Au2AgSn in P-6m2 (-1% biaxial strain in the (0001) plane) was studied in DFT (LDA), where its DOS near EF (about ±0.2 eV) equals 0.454 states/eV per atom, its E_strained − E_unstrained equals 0.702 meV atom⁻¹ and its mean in-plane stress σ∥ (positive = tensile) equals -0.396 GPa.

tetragonal CdMgTe2 in #115 (under uniaxial strain of -0.8% in the [001] direction) was studied in DFT-PBE, where its unit cell dimension a equals 4.665 angstrom, its c-axis length equals 6.480 angstrom, its theoretical density equals 4.614 g/cc, its average distance from each atom to its closest neighbor equals 2.828 angstrom, its d_min(Te–first shell) equals 2.816 angstrom and its longest Te bond length in the first coordination shell equals 2.865 angstrom.

rhombohedral Ti2Zr2HfN5 in #166 (under uniaxial strain of -2% in the [0001] direction) was studied in DFT-PBEsol, where its unit cell dimension a equals 3.138 angstrom, its c-axis length equals 37.44 angstrom, its theoretical density equals 8.219 g/cc, its average distance from each atom to its closest neighbor equals 2.183 angstrom, its d_min(N–first shell) equals 2.143 angstrom and its longest N bond length in the first coordination shell equals 2.268 angstrom.

Within RPBE, triclinic RuLaBa2O6 in #2 (under 5 GPa) is found to have a magnetic moment per atom of 0.30 μB per atom.

Within SevenNet-l3i5 (machine-learned potential), Ge3SSeTe in P3m1 (remark: doubtful: it relaxed to a cell whose proportions differ from the given one's by over 8%) is found to have a formation energy from the elements of -0.16 eV atom⁻¹.

tetragonal NbHfPb2O6 in #123 ((100) in-plane biaxial strain of +2.25%) was studied in DFT-PBEsol, where its atomic volume equals 14.0 Å³ per atom.

Within PET-OMat-S (machine-learned potential), a sheet of NaNbCl6 (+3% biaxial strain in its plane) (remark: without LO-TO splitting) is found to have a maximum zone-center phonon frequency (no LO-TO splitting) of 384 cm⁻¹.

Within DFT-PBEsol, ScInN2 in P4/mmm (+2.25% shear strain between [100] and [001]) is found to have an average distance from each atom to its closest neighbor of 2.277 angstrom, a d_min(N–first shell) of 2.277 angstrom and a longest N bond length in the first coordination shell of 2.304 angstrom.

Within DFT-PBE, cubic TiSiO4 in #216 (under 6 GPa) is found to have an average ε∞ of 2.554, a n∞ (orientational average) of 1.598 and a birefringence n∥ − n⊥ relative to the optic axis of 0.000.

Within DFT (LDA), wurtzite HgTe ((11-20) in-plane biaxial strain of -0.75%) is found to have a lowest Γ-point phonon frequency excluding acoustic modes (imaginary reported as negative) of 16.32 cm⁻¹.

Within DFT-PBEsol, trigonal Al2GaN3 in #156 is found to have a lowest Γ-point phonon frequency excluding acoustic modes (imaginary reported as negative) of 144.6 cm⁻¹.

Within PBE+D3(BJ), rhombohedral InLiPI in #160 (under 1 GPa) (remark: doubtful) is found to have an orientationally averaged effective hole mass (harmonic average) of 0.398 mₑ.

trigonal Sn2ZrBa3O9 in #164 was studied in DFT-r2SCAN, where its theoretical E_gap equals 3.52 eV.

orthorhombic MoW2NbSe8 in #44 (under 3 GPa) was studied in GFN1-xTB (tight binding), where its atomic volume equals 17.8 Å³ per atom.

Within r2SCAN+rVV10, S in R-3m is found to have an atomic volume of 16.7 Å³ per atom. In the lab, S (Fddd) shows a volume of 26.15 Å³/atom (293 K, diffraction).

A 2D form of MoSeTe (under an in-plane biaxial strain of +1%) was studied in LAK (remark: doubtful), where its CBM depth below vacuum equals 4.55 eV.

Within DFT-PBEsol, monoclinic FeBiSc2O6 in #8 is found to have a unit cell dimension a of 8.367 angstrom, a unit-cell parameter b of 6.006 angstrom, a c-axis length of 6.745 angstrom, a theoretical density of 4.416 g/cc, an average distance from each atom to its closest neighbor of 1.938 angstrom and a conventional-cell β of 90.17 degrees.

orthorhombic TiHf3O8 in #21 was studied in DFT-PBE, where its atomic volume equals 13.5 Å³ per atom.

Within DFT-PBE, monoclinic Al3AuLi2O6 in #12 is found to have a formation energy from the elements of -2.35 eV atom⁻¹.

Within PBE+D3(BJ), trigonal Sn4ZrS10 in #164 ((0001) in-plane biaxial strain of -1.6%) is found to have a unit cell dimension a of 3.602 angstrom, a c-axis length of 29.25 angstrom, a theoretical density of 4.481 g/cc, an average distance from each atom to its closest neighbor of 2.562 angstrom, a d_min(Zr–first shell) of 2.551 angstrom and a longest Zr bond length in the first coordination shell of 2.551 angstrom.

Within SevenNet-l3i5 (machine-learned potential), cubic GaMn3 in #223 (remark: not the ground state; without LO-TO splitting) is found to have a maximum zone-center phonon frequency (no LO-TO splitting) of 327 cm⁻¹.

Within rev-vdW-DF2, tetragonal WS3 in #129 is found to have a lowest Γ-point phonon frequency excluding acoustic modes (imaginary reported as negative) of -101.2 cm⁻¹.

Within PET-MAD-S 1.6 (machine-learned potential), orthorhombic Zn3SiTe in #47 (remark: doubtful: it relaxed to a cell whose proportions differ from the given one's by over 8%; without LO-TO splitting) is found to have a maximum zone-center phonon frequency (no LO-TO splitting) of 440 cm⁻¹.

Sr2ZrSnO6 in P4/mbm was studied in DFT-PBE, where its theoretical density equals 5.732 g/cc, its average distance from each atom to its closest neighbor equals 2.190 angstrom, its unit cell dimension a equals 5.790 angstrom and its c-axis length equals 8.315 angstrom.